Computed values

PBE gives TaAg₃Se₄ in I4̄2m, no. 121 a volume of 27.4 Å³/atom.

PBE predicts that Na₄SiSe₃S in P2₁, no. 4 has a volume of 25.6 Å³/atom.

r2SCAN predicts that orthorhombic AgCsCl₂ has a volume of 30.1 Å³/atom. When it is measured, the volume is 29.84 Å³/atom (diffraction).

r²SCAN+U predicts that ordered Na₀.₄Li₀.₆FeO₂ in Pm, no. 6 has a volume of 9.8 Å³/atom.

r2SCAN gives alpha-As₂Te₃ a volume of 30.8 Å³/atom. Measurements on it find a volume of 28.45 Å³/atom (diffraction).

r²SCAN+U+rVV10 predicts that Ti₂MgO₄ in I4₁/a, no. 88 has a volume of 11.2 Å³/atom.

PBE gives YSi in Fm3̄m, no. 225 a volume of 24.6 Å³/atom.

r2SCAN predicts that ScBeYO₄ in Pnma, no. 62 has a volume of 11.6 Å³/atom.

r²SCAN+rVV10 predicts that CaNa₂SbH in P4/mmm, no. 123 has a volume of 21.3 Å³/atom.

r2SCAN gives MnCs₃F₇ in P4/mbm, no. 127 a volume of 19.7 Å³/atom. Measurements on it find a volume of 19.84 Å³/atom (diffraction).

r2SCAN predicts that Th₃Nd₂O₉ in I4̄m2, no. 119 has a volume of 15.8 Å³/atom.

r²SCAN+U predicts that Ni₂SiO₄ in Cmmm, no. 65 has a volume of 9.7 Å³/atom. In the lab, Ni2SiO4 (Pnma) shows a volume of 10.11 Å³/atom (diffraction).

r²SCAN+rVV10 predicts that rock-salt HgS in Fm-3m has a volume of 20.6 Å³/atom. When HgS (F-43m) is measured, the volume is 25.05 Å³/atom (diffraction).

r2SCAN predicts that Be₂NiZr in R3̄m, no. 166 has a volume of 12.1 Å³/atom.

HSE06 predicts that CaMgSe2 in P3m1 has a volume of 27.0 Å³/atom.

r²SCAN+rVV10 gives Sc2ICl2 in C2/m a volume of 25.1 Å³/atom.

r2SCAN predicts that CaMg2 in Fd-3m has a volume of 28.3 Å³/atom. Measurements on CaMg2 (P63/mmc) find a volume of 28.74 Å³/atom (293 K, diffraction).

optB86b-vdW gives HgIBr in Cmc2₁, no. 36 a volume of 35.8 Å³/atom.

r²SCAN+U gives FeCuCl₆ in P2/m, no. 10 a volume of 23.8 Å³/atom.

r²SCAN+rVV10 predicts that PaYBr₈ in P2/c, no. 13 has a volume of 34.9 Å³/atom.

r²SCAN+rVV10 gives HfBi₂O₄Se in Pc, no. 7 a volume of 15.7 Å³/atom.

r²SCAN+rVV10 gives BePbO₂ in Pca2₁, no. 29 a volume of 14.8 Å³/atom.

r2SCAN gives Li2Mn2OTe2 in Cmcm a volume of 21.8 Å³/atom.

r²SCAN+rVV10 predicts that Cs2P3 in Fmmm has a volume of 35.0 Å³/atom. In the lab, it shows a volume of 35.29 Å³/atom (diffraction).